First-principles data

When HfTiCN (P3m1) is calculated with revPBE, the computed bandgap energy is 0.00 eV. When NaTl-type ZnLi (Fd3̄m) is calculated with r²SCAN+rVV10, the density of states N(E) averaged over approximately E_F ± 0.2 eV is 0.292 states/eV per atom and the avg. Fermi velocity v_F is 10.65 10⁵ m/s. We ran PBEsol on Bi₂Mg₂Ca (P3̄m1) (at 2 GPa) and found that its bulk elastic modulus is 46 GPa. Measurements on Bi2Mg2Ca (P-3m1) at ambient pressure find a bulk modulus of 36 GPa (resonant ultrasound spectroscopy). We ran LDA on rock-salt RbI (Fm-3m) and found that its Voigt–Reuss–Hill shear modulus is 6.23 GPa, its aggregate Young's modulus Y (VRH) is 16.36 GPa, its single-crystal elastic constant C11 is 37.59 GPa, its single-crystal elastic constant C12 is 3.17 GPa, its single-crystal elastic constant C44 is 2.64 GPa and its VRH Poisson's ratio is 0.314. Measurements on it find a shear modulus of 5.03 GPa (NaCl structure, polycrystal, 298 K, Voigt-Reuss-Hill average of single-crystal constants, from single-crystal elastic constants), a Young's modulus of 13 GPa (polycrystal, 298 K), a C11 of 25.83 GPa (NaCl structure, single crystal, 298 K, adiabatic, ultrasonic), a C12 of 3.77 GPa (cubic, single crystal, 300 K), a C44 of 2.8 GPa (rock-salt) and a Poisson's ratio of 0.304 (rock salt, 295 K, Hill average of measured single-crystal constants, ultrasonic pulse). When α-germanium(II) telluride (R3m) (at 1 GPa) is calculated with r²SCAN, the cell volume per atom is 27.0 Å^3/atom. Experimentally, GeTe (Fm-3m) at ambient pressure has a volume of 26.81 Å³/atom (diffraction). We ran PBEsol on rock-salt tantalum(IV) carbide (Fm3̄m) (+1.6% biaxial strain in the (001) plane) and found that its cell volume per atom is 11.2 Å^3/atom. Measurements on unstrained TaC (Fm-3m) find a volume of 11.04 Å³/atom (diffraction). We ran optB88-vdW on HfSiC₂ (R3m) (+2% uniaxial strain along [0001]) and found that its cell volume per atom is 13.3 Å^3/atom. When TiSiC2 (P-4m2) (-1% biaxial strain in the (110) plane) is calculated with LDA, the strain energy is 1.740 meV/atom and the ⟨σ_∥⟩ (tension positive) is -2.390 GPa. We ran PBEsol on elemental bismuth (P6₃/mmc) and found that its D_calc is 11.57 g/cm3, its average nearest-neighbor distance is 3.468 Å, its lattice constant a is 3.468 Å, its length of lattice vector c is 5.758 Å and its shortest distance between bismuth and a neighbouring atom is 3.468 Å. Experiment gives Bi (R-3m) a density of 9.747 g/cm³ (at STP). When rutile germanium(IV) oxide (P4₂/mnm) is calculated with PBEsol on HSE06 bands + SOC, the orientation-averaged electron mobility at 300 K is 394.3 cm2/V·s, the 300 K electron mobility parallel to the basal plane is 347.9 cm2/V·s, the electron mobility parallel to c at 300 K is 487.0 cm2/V·s, the directionally averaged electron mobility in the plane of the applied strain at T = 300 K is 347.9 cm2/V·s and the out-of-plane electron mobility at 300 K under in-plane strain is 487.0 cm2/V·s. We ran PET-OMAD-S (machine-learned potential) on TiHf₃ (Pm3̄m) and found that its Voigt–Reuss–Hill shear modulus is 21.38 GPa, its aggregate Young's modulus Y (VRH) is 59.54 GPa, its max. Γ phonon freq. (computed cell) is 140.8 cm⁻¹, its ΔE_mix vs. Fm3̄m Hf and Fm3̄m Ti is 20.10 meV/atom and its VRH Poisson's ratio is 0.392. We ran PBE on PbCd₃F₈ (Pm3̄m) and found that its cell volume per atom is 14.7 Å^3/atom. We ran PBEsol on Ag (Fm-3m) and found that its λ_ep is 0.122 and its mean free path of electrons at 300 K is 52.48 nm. Experiment gives it an electron–phonon coupling constant of 0.11 (tunnelling). When Zn₂SSe (P3m1) (+1.6% biaxial strain in the (0001) plane) is calculated with SevenNet-0 (machine-learned potential), the min. optical phonon freq. at Γ (imag. as negative) is 67.73 cm⁻¹. We ran PBEsol on β-trilithium nitride (P6₃/mmc) (+1.5% uniaxial strain along [1-100]) and found that its v_L (polycrystal) is 8.620 km s⁻¹, its aggregate shear-wave velocity V_S is 5.168 km s⁻¹ and its Θ_D (elastic) is 834.3 K. Measurements on unstrained Li3N (alpha, hexagonal, P6/mmm) find a Debye temperature of 670 K (single crystal, calorimetric, heat-pulse relaxation calorimetry). We ran PW91 on InGaN2 (P-4m2) and found that its cell volume per atom is 13.8 Å^3/atom.